compound & symmetry & system & theory & remark & result & lab value \\
\hline
Zr4GeTe5 & C2/m & (100) surface & r2SCAN+rVV10 & - & specific surface energy 0.4 J m-2 & - \\
hafnium germanate(100) & I4$_1$/amd & atoms: as cut, against: GaAs & band alignment (HSE06, as a correction to r2SCAN) & - & barrier height for electron injection from GaAs (HSE06) 0.92 eV; HSE06 valence band offset (hole barrier) from GaAs 4.02 eV; minimum band offset relative to GaAs (HSE06) 0.92 eV & - \\
monoclinic bismuth scandium oxide & - & - & HSE06 & - & volume per atom 14 A^3/atom & BiScO3 (C2): volume 13.73 Å³/atom (diffraction) \\
Cd$_2$HgS$_3$ & Cc & - & a calculation of effective masses (r2SCAN on HSE06's structure, without spin-orbit coupling) & - & magnitude of the exchange splitting of the conduction band edge 0.00 eV; splitting between the lowest and next conduction bands at the conduction band minimum 1.83 eV; minimum splitting between the top two valence bands near the VBM 0.00 eV; minimum eigenvalue of the hole effective-mass tensor 0.76 m_0; hole effective mass in the heaviest direction 0.90 m_0; energy separation between the VBM and the opposite-spin valence band edge 0.00 eV & - \\
Ti$_2$ZrPb$_3$O$_9$ & Pmm2 & - & HSE06 & - & calculated minimum direct energy gap 3.71 eV; calculated fundamental gap including spin–orbit effects 3.24 eV; density 7.63 g/cc; energy relative to competing phases 29 meV/atom & - \\
PuCo2Si2 & I4/mmm & - & r²SCAN & - & magnetic moment 0.0 μ_B/atom & - \\
CrBi$_{17}$Y$_6$O$_{36}$ & P1 & - & HSE06 & - & calculated minimum direct energy gap 3.33 eV & - \\
AgYBaSe$_3$ & Cmcm & - & a search for surface states (r2SCAN+rVV10) & may differ on a face or cut of like energy & calculated extension of empty surface states into the gap from the conduction band edge 0.00 eV; calculated intrusion of filled surface bands into the bulk gap 0.00 eV; calculated energy range of the band gap covered by surface states 0.00 eV & - \\
Ga2BiSb & I-42d & - & r2SCAN+rVV10 & - & magnetic moment 0.0 μ_B/atom & - \\
HgAg$_2$GeTe$_2$S$_2$ & C2 & neutral silver vacancy (V$_{\mathrm{Ag}}$) & r²SCAN & - & ΔM$_{tot}$ per vacancy 0.00 Bohr magnetons & - \\
wolframite-type scandium orthotantalate(010) & P2/c & - & band alignment in G0W0 (on r2SCAN's bands) & - & G0W0 ionization potential of the most stable surface 8.48 eV; G0W0 electron affinity of the most stable surface 2.11 eV & - \\
Pb$_2$K$_2$Ge$_2$O$_7$ & P$\bar{3}$ & - & r2SCAN+rVV10 & - & E$_f$ -1.8 eV atom⁻¹ & - \\
bismuth sulphide & Pnma & oxygen in an interstitial position (O$_{\mathrm{i}}$) & r2SCAN+rVV10, against HSE06's band edges & - & donor ionization energy 1.07 eV; E$_A$ − E$_V$ 1.06 eV; ionisation energy of the defect's deepest level with respect to the closer band edge 0.92 eV & - \\
Ga$_3$RhNb$_2$ & P6$_3$/mmc & - & r²SCAN & - & density 9.05 g/cc; energy relative to competing phases -3 meV/atom; cohesive energy E$_c$ 5.00 eV atom⁻¹; D(E$_F$) 0.47 per eV per atom & - \\
Ba3ZrTi2O9 & P-3m1 & - & r²SCAN & - & bulk modulus 174 GPa & - \\
SrLaNi8B2 & P6/mmm & (11-22) surface, no spin & r²SCAN & - & vacuum work function 3.4 eV & - \\
L21 FeRu$_2$Si(110) & - & slab: large & r²SCAN & - & H adsorption energy (r2SCAN) -0.79 eV; energy of adsorption of OH (r²SCAN meta-GGA) -0.64 eV; r²SCAN adsorption energy difference ΔE_H − ΔE_OH -0.15 eV & - \\
Nb$_7$Ga$_8$PO$_{32}$(20$\bar{1}$) & Cm & - & r²SCAN & - & specific surface energy 0.5 J m-2 & - \\
Zn$_2$GeSiP$_4$ & I$\bar{4}$ & germanium antisite on the zinc site (Ge$_{\mathrm{Zn}}$) & r2SCAN, against HSE06's band edges & - & ionisation energy of the defect's deepest level with respect to the closer band edge 0.83 eV & - \\
ErB2C2 & P4/mbm, #127 & - & r²SCAN & - & density 7.14 g/cc; energy relative to competing phases -25 meV/atom; D(E$_F$) 0.17 per eV per atom & - \\
CuNa$_2$KO$_2$ & I4mm & - & r2SCAN+rVV10 & - & E$_f$ -1.2 eV atom⁻¹ & - \\
IrVHf(113) & Cmcm & - & r²SCAN & - & specific surface energy 2.7 J m-2 & - \\
AsN9 & P21/c & - & HSE06 & - & calculated band gap 4.5 eV & - \\
Cs2Li2HfSe4 & C222 & neutral Se vacancy, Se-rich & r2SCAN+rVV10 & - & defect formation enthalpy ΔH$_f$ 4.8 eV & - \\
Sn$_5$Pd$_3$La$_2$ & Ibam & - & r²SCAN & - & E$_f$ -0.8 eV atom⁻¹ & - \\
SnMnZnO$_4$ & P4$_1$22 & - & r2SCAN+U & - & density 5.93 g/cc; energy relative to competing phases -2 meV/atom & - \\
Hf$_5$Al$_2$N$_3$ & R$\bar{3}$m & compare: mixture & RPBE & - & V$_{RPBE}$ 15.29 A^3/atom; RPBE enthalpy of formation ΔH$_f$ at 0 K -1.053 eV atom⁻¹ & - \\
Al$_2$BaTe$_4$(110) & P4/nbm & - & r2SCAN+rVV10 & - & specific surface energy 0.4 J m-2 & - \\
RuYO$_4$ & Pc & - & r²SCAN & - & magnetic moment 0.0 μ_B/atom & - \\
BaThN2 & R-3m & - & r2SCAN+rVV10 & - & volume per atom 20 A^3/atom & - \\
NaMo3Te3 & P63/m & (11-20) surface & r2SCAN+rVV10 & - & specific surface energy 0.3 J m-2 & - \\
CaPtO3 & Cmcm & (130) surface & r²SCAN & - & ionization energy 4.3 eV & - \\